Simulation summary

Formula	Symmetry	System	Method	Remark	Result	measured
Co1 Mo1 S2 Se2	-	isolated sheet, uniaxial strain of +1.5% in the sheet plane, transverse to the shortest primitive vector	PBEsol	-	work function Φ 4.98 eV	-
FeZn3Ni3Ge	P4mm	on the lattice of FeCo3Ni3Ge	PBE+rVV10L	-	DOS within ~0.2 eV of E_F 0.700 states/eV per atom; spin polarization near the Fermi level -30.38 %; highest spin moment of any atom 2.085 Bohr magnetons	-
gallium nitride (GaN)	-	in the unit cell of AlN	HSE06	-	computed bandgap energy 3.88 eV	unstrained GaN (2H, P63mc): band gap = 3.39 eV (direct)
PbHfO2S	P4/mmm	at 5 GPa	PBE	-	electron effective mass m* 0.18 m_e	-
rutile tin dioxide	-	+3.6% (001) biaxial strain	HSE06@PBE	-	computed bandgap energy 2.39 eV	unstrained SnO2 (tetragonal, P42/mnm): band gap = 3.6 eV
Ge1 Se1 Sn1 Te1	Pmm2	-	PBEsol	-	polycrystalline shear modulus in the Voigt-Reuss-Hill approximation 23.15 GPa; VRH Young's modulus 58.89 GPa; VRH Poisson's ratio 0.272; polycrystalline P-wave velocity 3.497 km s⁻¹; v_t (polycrystal) 1.957 km s⁻¹; Debye characteristic temperature from elastic data 215.3 K	-
L12 AgPt3	-	-3% [001] uniaxial strain	EAM (force field)	-	average volume per atom 15.0 A^3/atom	unstrained AgPt3 (Pm-3m): volume = 14.83 Å³/atom (diffraction)
Ag1 In1	P3m1	-	PBE	doubtful	DOS within ~0.2 eV of E_F 0.324 states/eV per atom	-